Os4CeP12 [#204]
functional: hybrid DFT (HSE06)
calculated smallest direct gap: 0.34 eV
experiment: optical gap 0.3 eV (filled skutterudite, optical)

K3B6O10Cl [R3m], on the r2SCAN structure
functional: r²SCANh
calculated smallest direct gap: 6.86 eV

MnLiPO4 [#62]
functional: B3LYP
calculated smallest direct gap: 5.65 eV

CuBaB2O5 [#5]
functional: r²SCANh
calculated smallest direct gap: 3.44 eV

cubic CaCsCl3
functional: B3LYP
calculated smallest direct gap: 7.10 eV

InRbS2 [#15]
functional: DFT (PBEsol)
calculated smallest direct gap: 2.15 eV

WZnO4 [#13]
functional: DFT (PBEsol)
calculated smallest direct gap: 2.89 eV

vacancy-ordered double perovskite Rb2SnBr6 [Fm-3m], on the r2SCAN+rVV10 structure
functional: evGW0
calculated smallest direct gap: 3.79 eV

rock-salt NaH
functional: MS2
calculated smallest direct gap: 5.15 eV

rock-salt LiBr [Fm-3m], on the r2SCAN structure
functional: DD-r²SCANH with spin-orbit coupling
calculated smallest direct gap: 7.63 eV
experiment: band gap 7.95 eV (NaCl structure)

bowieite (Rh2S3), r2SCAN-optimized structure
functional: PBE0
calculated smallest direct gap: 1.81 eV
experiment: band gap 0.8 eV (300 K, thermal activation)

Cs2In2Te6O16 [#2], r2SCAN-optimized structure
functional: CAM-B3LYP
calculated smallest direct gap: 7.44 eV

NaCl-type BaS
functional: SCAN
calculated smallest direct gap: 2.69 eV
experiment: smallest direct gap 3.94 eV (NaCl type, single crystal, 2 K, direct gap at X point)

PdAg2O2 [#71], r2SCAN-optimized structure
functional: B3LYP
calculated smallest direct gap: 2.61 eV

BaTi4O9 [Pmmn]
functional: r²SCANh
calculated smallest direct gap: 4.41 eV

BiCu3O2(SeO3)2Cl [Pmmn]
functional: PBE0
calculated smallest direct gap: 4.08 eV